half-Heusler AlLiSi
functional: r²SCAN
volume: 17.3 Å³ per atom
lab value: volume = 17.38 Å³/atom (diffraction)